DFT results

Within SOGGA11, silver(I) carbonate [P21/m] (8 GPa) is found to have an atomic volume of 12.9 Å³ per atom. As measured, Ag2CO3 (P21/m) at ambient pressure has a volume of 12.57 Å³/atom (diffraction).
Ga3IrY2 [Cm] was studied in r2SCAN, where its atomic volume equals 19.7 Å³ per atom.
Within SevenNet-0 (machine-learned potential), Ca3InO [Pm-3m] is found to have an atomic volume of 23.1 Å³ per atom.
Within revTPSS, Al4CuIr [R-3m] is found to have an atomic volume of 16.2 Å³ per atom.
PtRu2Sc3 [P4/mmm] was studied in r2SCAN, where its atomic volume equals 16.7 Å³ per atom.
Within HISS, MnCaF6 [R-3] is found to have an atomic volume of 15.8 Å³ per atom.
Pb2Se3S [Fmm2] was studied in HSE06, where its atomic volume equals 26.3 Å³ per atom.
Within GFN1-xTB (tight binding), ordered Sn0.25Si0.25Ge0.5 [P3m1] (4.5 GPa) is found to have an atomic volume of 24.1 Å³ per atom.
BiAgK2Rb3Sb [R3m] was studied in r2SCAN, where its atomic volume equals 40.3 Å³ per atom.
Within HSE06, V2NSb [P63/mmc] is found to have an atomic volume of 13.4 Å³ per atom.
Within r2SCAN+SOC, Ta2Nb2CN [P3m1] (-1% biaxial strain in the (11-20) plane) is found to have an atomic volume of 13.5 Å³ per atom.
ordered PdSi0.75Ge0.25 [Pm] was studied in SevenNet-0 (machine-learned potential) (remark: doubtful: it relaxed to a cell whose proportions differ from the given one's by over 8%), where its atomic volume equals 15.3 Å³ per atom.
In2CdGeSb2As2 [Fmm2] was studied in B1WC, where its atomic volume equals 29.1 Å³ per atom.
Within PET-OMAD-S (machine-learned potential), CuBa4NaC2O10 [I-42m] is found to have an atomic volume of 14.4 Å³ per atom.
Within PET-MAD-S 1.6 (machine-learned potential), NiAs-type scandium monotelluride [P63/mmc] ([11-20] axis strained uniaxially by +1.5%) is found to have an atomic volume of 26.0 Å³ per atom.
Within HSE06, SnIr7 [Fm-3m] is found to have an atomic volume of 14.6 Å³ per atom.
GaIr2Ti [I4/mmm] was studied in r2SCAN+SOC, where its atomic volume equals 14.3 Å³ per atom.
ZnAu2Ni [I-4m2] was studied in MACE-MPA-0 (machine-learned potential), where its atomic volume equals 15.3 Å³ per atom.
ordered Sr0.25Ca0.75S [Cmmm] was studied in MACE-MPA-0 (machine-learned potential), where its atomic volume equals 24.5 Å³ per atom.
Within r2SCAN, TaNi6Zn [P-6m2] is found to have an atomic volume of 11.5 Å³ per atom.
ordered Cd0.25Zn0.75Te [P-4m2] (-0.8% (001) biaxial strain) was studied in Stillinger-Weber (force field), where its atomic volume equals 29.5 Å³ per atom.
ordered TiMnAl1.5Ga0.5 [I4mm] was studied in r2SCAN (remark: doubtful), where its atomic volume equals 14.9 Å³ per atom.
Bi2AgCuO4 [C2/m] was studied in PBEsol+U, where its atomic volume equals 17.1 Å³ per atom.
Within OFR2, MoRuTi2N4 [P-6m2] is found to have an atomic volume of 9.8 Å³ per atom.
LaPdTe [P-6m2] was studied in AM05+SOC, where its atomic volume equals 24.4 Å³ per atom.
Within LDA, CuAgSrSi2 [I-4m2] is found to have an atomic volume of 17.8 Å³ per atom.
Within r2SCAN, In2Co3B2 [Cmmm] is found to have an atomic volume of 11.9 Å³ per atom.
Within PBEsol, In3NSb2 [I-4m2] is found to have an atomic volume of 26.9 Å³ per atom.
zinc diphosphide [P63/mmc] was studied in HSE06, where its atomic volume equals 15.8 Å³ per atom. When ZnP2 (P43212) is measured, the volume is 19.82 Å³/atom (diffraction).
NiMo [Pmma] was studied in HSEsol, where its atomic volume equals 12.4 Å³ per atom.
Within PBEsol, LiNbFeSn [F-43m] is found to have an atomic volume of 14.1 Å³ per atom.
Within r2SCAN, ZnAgPd2 [Fm-3m] (4 GPa) is found to have an atomic volume of 14.7 Å³ per atom.